First-principles data

compound, space group, system, theory, atomic volume [Å^3/atom], expt.
silicon(IV) oxide, Imma, -, CHGNet 0.3.0 (machine-learned potential), 19, SiO2 (P3221): volume 12.55 Å³/atom (diffraction)
PFeNi2O6, R3, -, GGA-PBE, 9, -
Ba2Sn2N3F3, Cm, -, PET-MAD-S 1.6 (machine-learned potential), 17, -
TiSb, Fm-3m, -, GGA-PBE, 22, TiSb (P63/mmc): volume 22.91 Å³/atom (diffraction)
Mg3Al2N4, C2/c, biaxially strained by -0.75% in the (010) plane, PET-MAD-S 1.6 (machine-learned potential), 11, -
AlCu, R-3m, +2.4% [0001] uniaxial strain, GGA-PBEsol, 13, unstrained AlCu (C2/m): volume 14.03 Å³/atom (diffraction)
ordered Hf0.5Zr0.5SnS4, C2/m, +1% [010] uniaxial strain, GGA-PBE, 24, -
strontium disulfide, I4/mcm, -, r²SCAN, 24, -
PbTi2SnO6, P4/mmm, at 3 GPa, GGA-PBE, 12, -
anatase titanium(IV) oxide, -, -, GGA-PBEsol, 11, "volume 11.35 Å³/atom (298 K, diffraction)"
AlBN2, P-6m2, -, rev-vdW-DF2, 11, -
Ga8P3NAs4, R3m, -, revPBE, 22, -
AgAu3O2, R-3m, biaxially strained by -1.5% in the (0001) plane, revPBE, 19, -
NiCuAl3, P3m1, at 5 GPa, EAM (force field), 15, -
Sn2ZrTiO6, Pmm2, +1.5% uniaxial strain along [010], r²SCAN, 14, -
orthorhombic zinc tin nitride, Pna2_1, -, CHGNet 0.3.0 (machine-learned potential), 14, -
Sc3BSn, Pm-3m, +1% [111] uniaxial strain, GGA-PBE, 20, unstrained Sc3BSn (Pm-3m): volume 19.10 Å³/atom (diffraction)
PtNi3GeSi3, Pm, -, MACE-MPA-0 (machine-learned potential), 13, -
ZrGeSi2O8, P2/m, biaxially strained by -2% in the (100) plane, rigid-ion Morse (force field), 9, -
Pb2GaSbO6, P4/mmm, -, r²SCAN+rVV10, 12, -
ordered Sr0.5Ca0.5SnO3, Fm-3m, at 7.5 GPa, GGA-PBEsol, 13, -
trigonal tellurium, -, -, LDA, 31, volume 34.00 Å³/atom (diffraction)
Sn3Ge3N8, R3, -, SevenNet-l3i5 (machine-learned potential), 14, -
GST-124, R-3m, -1% [1-100] uniaxial strain, LDA, 29, -